BaGe2Mn2 in I4/mmm, no spin | rVV10 | DOS within ~0.4 eV of EF 1.568 states/eV per atom
CGeSi6Sn4 in P1, -0.5% biaxial strain in the (010) plane | r2SCAN | largest Sn–ligand distance in the first coordination shell 2.646 angstrom | strain perpendicular to the (010) plane 0.246 %
AuNaS in Cmcm | PET-OMAD-S (machine-learned potential) | modulus of rigidity (Hill average) 7.77 GPa | polycrystalline Young's modulus (Hill) 20.81 GPa | Hill-averaged Poisson ratio 0.340 | polycrystalline P-wave velocity 2.286 km/s | vt (polycrystal) 1.125 km/s | Debye temperature from elastic constants 132.8 K
SSeTi in I212121, +2% uniaxial strain along [010], other dimensions held | WC | directionally averaged hole effective mass (harmonic mean) 0.797 m0
AlPRb in C2/m | PET-MAD-S 1.6 (machine-learned potential) | ΔHf -0.6 eV per atom
Li2SiTe3 in Imm2 | MACE-MPA-0 (machine-learned potential) | lowest zone-center optical phonon frequency (negative if imaginary) 36.38 cm⁻¹
CuTa2W2 in I4/mmm | PET-OMat-S (machine-learned potential) | lowest zone-center optical phonon frequency (negative if imaginary) 93.20 cm⁻¹
GeMn2W in P4/mmm | PBEsol | lowest zone-center optical phonon frequency (negative if imaginary) 125.5 cm⁻¹
Al3Ga3Ir2Rh4 in Pmmm | PBEsol (remark: doubtful: the average over energy may be far from the value at the Fermi level itself, and can even change the other way) | DOS within ~0.4 eV of EF 0.374 states/eV per atom
HfFeRhIn in P-42m | r2SCAN | atomic volume 16 Å3/atom
PtS6Se2W3 in P3m1 | LDA | calculated bandgap 0.0 eV
Ti7As in I4/mmm | PBEsol | atomic volume 16 Å3/atom
S in I4/mmm | optB88-vdW | atomic volume 23 Å3/atom; vs lab value: S (Fddd): volume 25.52 Å³/atom (diffraction)
AgCu in P4/mmm, +1% uniaxial strain along [100] | r2SCAN (remark: doubtful) | average electron speed at the Fermi level 12.46 10⁵ m/s
Al2Fe3Ge in R-3m | PET-OMat-S (machine-learned potential) (remark: not the ground state) | K0 134 GPa
C2CaFe2 in I4/mmm, at 6 GPa | PET-OMat-S (machine-learned potential) | atomic volume 11 Å3/atom
AsGa2O7PSr in R3 | r2SCAN (remark: doubtful) | directionally averaged hole effective mass (harmonic mean) 7.638 m0
Fe3Ni6PdPt2 in Pmm2 | PBEsol | atomic volume 12 Å3/atom
B6NP5 in Pmm2, +1.5% biaxial strain in the (001) plane | GFN1-xTB (tight binding) | atomic volume 11 Å3/atom
C4Ta3V in Pm-3m | MS2 | calculated bandgap 0.0 eV
CuGa2Hf6 in P-62m | PET-OMat-S (machine-learned potential) | lowest zone-center optical phonon frequency (negative if imaginary) 80.21 cm⁻¹
AgGa2Pd in P4/mmm | mBEEF | DOS within ~0.2 eV of EF 0.260 states/eV per atom
AlB8InP6Sb4 in Pm, -1% uniaxial strain along [010] | r2SCAN | strain-induced change in total energy 1.128 meV/atom | stress along the uniaxial loading direction (positive for tension) -2.155 GPa
Ga4PbSr2Zn3 in P-4m2, +0.8% uniaxial strain along [110] | r2SCAN | atomic volume 22 Å3/atom